Computed values

DFT-PBEsol predicts that AgSe3 in Im-3m has an energy of formation of -0.01 eV per atom.
DFT-PBEsol predicts that LiAgF4(001) in P2_1/c, #14 (d_slab = 4.0 Å) has an electron affinity of 6.51 eV.
DFT-r2SCAN gives SnGeSb2Te5 in Cm (remark: doubtful: it includes the strain energy of another functional's geometry) an energy of formation of -0.09 eV per atom.
DFT (LDA) gives a sheet of Sn3Ge5S3Se5 in Pm (1 layer) (remark: doubtful) an electron affinity of 4.18 eV.
DFT-PBEsol predicts that the (10-10) surface of Li5Mg in P-62m (4.6 Å film) has a density of states within about 0.2 eV of the Fermi level of 0.581 states/eV per atom.
WC predicts that a 2D form of CrCl3 has an electron affinity of 4.70 eV.
DFT-PBE predicts that Ti2Si3C5 in R3m, #160 has a theoretical widest gap near the Fermi level of 1.003 eV and a theoretical gap between filled and empty levels of 1.003 eV.
Measurements on InSe (layered, R3m) find an electron affinity of 4.45 eV (few layers). DFT (LDA) gives a 2D form of ε-InSe in P-6m2, #187 (1L) an electron affinity of 4.77 eV.
DFT-PBE predicts that GeSi3 in R3m has a theoretical widest gap near the Fermi level of 0.488 eV and a theoretical gap between filled and empty levels of 0.488 eV.
DFT-PBEsol gives Co8AsP3 in Pm a net moment of 0.06 μB per atom.
revTPSS gives the W(Ti) defect in cubic TiH2 (1-in-16 replacement) (remark: doubtful: it includes the strain energy of another functional's geometry) a substitution energy of 2.59 eV.
MACE-MPA-0 (machine-learned potential) gives Zr3Ti4PdSi8 in Pm, #6 an energy of formation of -0.72 eV per atom.